Calculated properties

SrSn2O3 [Pnma] was studied in HSE06+D3, where its calculated direct gap E_g^dir equals 2.20 eV, its bandgap calculated with spin–orbit coupling (SOC) equals 2.12 eV, its density equals 5.51 g/cm³ and its formation energy ΔE_cp relative to the most competing phases equals 166 meV per atom. Ga4SnSb2Te [I-42m] was studied in HSE, where its calculated direct gap E_g^dir equals 0.77 eV. PtSbP [Pbca] was studied in HSE06+D3, where its calculated direct gap E_g^dir equals 1.03 eV and its density equals 10.43 g/cm³. Within HSE, Sc2HfO5 [Pnma] is found to have a calculated direct gap E_g^dir of 4.40 eV. In2TeSe4 [I4/m] was studied in HSE, where its calculated direct gap E_g^dir equals 2.20 eV. La2ZnO4 [P42/ncm] was studied in HSE, where its calculated direct gap E_g^dir equals 3.09 eV. BiInS3 [P21/m] was studied in HSE, where its calculated direct gap E_g^dir equals 2.15 eV. In experiments on BiInS3 (Pnma), the band gap is 1.3 eV (film, 500 nm, optical absorption). LiBeAs [P4/nmm] was studied in HSE, where its calculated direct gap E_g^dir equals 1.92 eV and its bandgap calculated with spin–orbit coupling (SOC) equals 1.49 eV. AgZnGaS3 [Cm] was studied in r²SCAN, where its calculated direct gap E_g^dir equals 1.30 eV. CaBiTaO5 [P21] was studied in r2SCANh, where its calculated direct gap E_g^dir equals 4.48 eV, its bandgap calculated with spin–orbit coupling (SOC) equals 3.92 eV, its density equals 7.63 g/cm³ and its formation energy ΔE_cp relative to the most competing phases equals 33 meV per atom. KV3O7 [Pmmn] was studied in HSE, where its calculated direct gap E_g^dir equals 1.61 eV. CdZn2Te3 [Imm2] was studied in HSEsol, where its calculated direct gap E_g^dir equals 1.90 eV, its bandgap calculated with spin–orbit coupling (SOC) equals 1.60 eV, its density equals 5.81 g/cm³ and its formation energy ΔE_cp relative to the most competing phases equals 5 meV per atom. Within HSE, Tl2Cu2SnS4 [Ibam] is found to have a calculated direct gap E_g^dir of 1.55 eV. Within HSE, CuMgInTe3 [Cm] is found to have a calculated direct gap E_g^dir of 1.38 eV, a bandgap calculated with spin–orbit coupling (SOC) of 1.21 eV, a density of 5.12 g/cm³ and a formation energy ΔE_cp relative to the most competing phases of 20 meV per atom. Within r²SCAN, CoSb2O6 [P42/mnm] is found to have a calculated direct gap E_g^dir of 0.11 eV. Measurements on CoSb2O6 (P42/mnm) find an optical gap of 1.82 eV (powder, UV-visible spectroscopy). Within HSE, Ag2CdSnSeS3 [Cm] is found to have a calculated direct gap E_g^dir of 1.12 eV. Within HSE, CaMg5Bi4 [P-3m1] is found to have a calculated direct gap E_g^dir of 0.68 eV. Within HSE, AgCuHgGeS4 [I-4] is found to have a calculated direct gap E_g^dir of 1.07 eV. Within HSE, LaAgTe2 [P3m1] is found to have a calculated direct gap E_g^dir of 2.39 eV. GaTiO3 [P-31m] was studied in HSE, where its calculated direct gap E_g^dir equals 3.38 eV. Tm2SiO5 [P21/c] was studied in HSE (remark: 4f levels left out), where its calculated direct gap E_g^dir equals 6.79 eV and its bandgap calculated with spin–orbit coupling (SOC) equals 6.50 eV. NdSiBO5 [P31] was studied in HSE (remark: 4f levels left out), where its calculated direct gap E_g^dir equals 7.29 eV. wurtzite-derived Zn2SbN3 [Cmc21] was studied in HSE, where its calculated direct gap E_g^dir equals 1.51 eV. Measurements on Zn2SbN3 (alloy, P63mc) find a band gap of 1.55 eV (film, 4.25 K, near-band-edge photoluminescence). BaCaZr2O6 [I4mm] was studied in HSE, where its calculated direct gap E_g^dir equals 4.89 eV, its bandgap calculated with spin–orbit coupling (SOC) equals 4.88 eV, its density equals 5.23 g/cm³ and its formation energy ΔE_cp relative to the most competing phases equals 71 meV per atom.